First-principles data

Crystal, Space group, System, Method, Remark, Result, experimental value
LaPd5, F-43m, -, DFT-PBEsol, -, minimum optical phonon frequency ω_min at the Γ point (imaginary modes negative) 53.44 cm^-1, -
B19 VPt, Pmma, -, DFT (r2SCAN), -, unit-cell parameter a 4.382 Å; lattice parameter b 2.683 Å; c lattice constant 4.781 Å; crystallographic density Dx 14.54 g/cm^3; mean NN distance 2.666 Å; minimum first-shell distance around Pt 2.666 Å, "a = 4.413, b = 2.693, c = 4.767 Å (X-ray powder diffraction, on the paper's own axes)"
Mg2Ge3, C2/m, -, hybrid DFT (HSE06), doubtful, electronic DOS in a window of about ±0.2 eV centered on the Fermi energy 0.294 states/eV per atom, -
magnesium tin cadmium telluride (Mg2SnCdTe4), "C2/m, monoclinic", -, DFT-PBEsol, -, crystallographic density Dx 5.965 g/cm^3; mean NN distance 2.986 Å; unit-cell parameter a 14.21 Å; lattice parameter b 4.276 Å; c lattice constant 7.350 Å; lattice parameter β (conventional cell) 99.96 °, -
B8P6SbAs, "Amm2, orthorhombic", "-3.6% [001] uniaxial strain, lateral dimensions fixed", GLLB-SC, -, effective mass of electrons 0.30 mₑ, -
ordered TiCoPdGa0.5Al0.5, "P-4m2, tetragonal", -, HSE03, -, calculated electronic band gap 0.00 eV, -
copper germanium selenide (Cu2GeSe3), "Cm, monoclinic", -, vdW-DF3-opt2, -, atomic volume 21.9 Å3/atom, "Cu2GeSe3 (Cc): volume 21.48 Å³/atom (293 K, diffraction)"
Zr6CuBi2 intermetallic, "P-62m, hexagonal", -, WC, -, electronic DOS in a window of about ±0.2 eV centered on the Fermi energy 0.846 states/eV per atom, -
Pb6S2SeTe3, C2/m, +1.5% biaxial strain in the (001) plane, hybrid DFT (HSE06), -, threshold energy for strong absorption (10 per micrometer) 1.774 eV; reflectance at 589 nm 53.07 %; optical constant k at λ = 589 nm 1.382; index of refraction at 193 nm 0.855; optical constant k at λ = 193 nm 1.440, -
scandium indium hafnium selenide (Sc3In3HfSe8), "R-3m, rhombohedral", -, MACE-MPA-0 (machine-learned potential), -, B0 33 GPa, -
thallium ytterbium fluoride (TlYbF3), "Pm-3m, cubic", -, DFT-PBEsol, -, optical constant k at λ = 193 nm 0.895, -
C2H6Hg, P21/c, -, HSE06+D3, -, atomic volume 11.3 Å3/atom, -
SnFBr, "P2_1/m, monoclinic", -, rVV10, doubtful, orientationally averaged effective hole mass (harmonic average) 0.484 mₑ, -
silver zirconium fluoride (Ag7Zr6F31), "R-3, rhombohedral", +1% [11-20] uniaxial strain, DD-r2SCANH, -, calculated electronic band gap 6.76 eV, -
PtCuPTe2, "Cmc2_1, orthorhombic", -, DFT (r2SCAN), -, atomic volume 21.6 Å3/atom, -
scandium iron selenide (Sc6FeSe2), "P-62m, hexagonal", -, DFT-PBEsol, -, atomic volume 18.8 Å3/atom, -
titanium(IV) selenide (TiSe2), "Pnma, orthorhombic", -, DFT (LDA), -, electronic DOS in a window of about ±0.4 eV centered on the Fermi energy 0.333 states/eV per atom, -
cesium thallium tantalum chloride (CsTlTaCl6), "P3m1, trigonal", +1.5% equibiaxial strain in (0001), r2SCAN-L, -, electronic DOS in a window of about ±0.2 eV centered on the Fermi energy 1.172 states/eV per atom; E_strained − E_unstrained 0.768 meV per atom; mean biaxial stress (tension positive) 0.596 GPa, -
MgScAg2, P4/mmm, on the lattice of MgYAg2, DFT-PBEsol, -, electronic DOS in a window of about ±0.2 eV centered on the Fermi energy 0.621 states/eV per atom; ⟨vF⟩ 5.334 10⁵ m/s; G_VRH 23.63 GPa; polycrystalline Young's modulus (Hill) 60.53 GPa; elastic stiffness constant C11 61.87 GPa; elastic stiffness constant C12 37.69 GPa, -
silver manganese antimonide (Ag5Mn2Sb), "I4mm, tetragonal", -, DFT (r2SCAN), -, E_form 0.06 eV per atom, -
CsMoSO6, "P312, trigonal", -, DFT-PBEsol, -, electronic DOS in a window of about ±0.2 eV centered on the Fermi energy 0.255 states/eV per atom; spin polarisation of the electronic states near the Fermi level 11.75 %; maximum local spin moment 0.155 μ_B, -
MgIr2Ga2 intermetallic, "P4/mbm, tetragonal", -, DFT-PBEsol, -, minimum optical phonon frequency ω_min at the Γ point (imaginary modes negative) 41.23 cm^-1, -
ruthenium palladium nickel silicide (RuPd2NiSi4), "Pm, monoclinic", -1% [010] uniaxial strain, DFT (r2SCAN), -, unit-cell parameter a 5.585 Å; lattice parameter b 3.117 Å; c lattice constant 6.268 Å; crystallographic density Dx 7.380 g/cm^3; mean NN distance 2.379 Å; minimum first-shell distance around Ru 2.421 Å, -
sodium ruthenium oxide (NaRuO3), "R-3c, rhombohedral", -, optB86b-vdW, not the ground state, total magnetic moment per atom 0.12 μB per atom, -
Rb2KHg3Bi2 intermetallic, "R-3m, rhombohedral", -, DFT (r2SCAN), -, atomic volume 36.6 Å3/atom, -
C5H13Cl3N2Zn, "P2_1, monoclinic", pressure: 6 GPa, r2SCAN+D3(BJ), -, effective mass of electrons 1.41 mₑ, -
Al7As4Sb3, "R3, rhombohedral", -, DFT (r2SCAN), -, atomic volume 25.5 Å3/atom, -
Sc2RuAu, P42/mmc, -, PET-OMAD-S (machine-learned potential), -, G_VRH 51.71 GPa; polycrystalline Young's modulus (Hill) 136.7 GPa; highest Gamma-point phonon wavenumber of the calculated cell 307.2 cm^-1; ΔE relative to the Fm-3m configuration -39.13 meV per atom; Poisson's ratio νH in the Hill approximation 0.322; polycrystalline longitudinal elastic wave velocity vl 4.593 km s⁻¹, -
Co4PtPd2Ni3 intermetallic, "P4mm, tetragonal", pressure: 20 GPa, DFT-PBEsol, -, total magnetic moment per atom 0.96 μB per atom, -
C10H14O4Pd, "P-1, triclinic", -, r2SCAN+rVV10, doubtful, effective mass of electrons 5.97 mₑ, -
Mo7Ni, P2/m, -, MACE-MPA-0 (machine-learned potential), -, E_form 0.07 eV per atom, -
NbRuGe, P-6m2, -, PET-OMAD-S (machine-learned potential), without LO-TO splitting, highest-frequency Γ mode without LO–TO splitting 265 cm^-1, -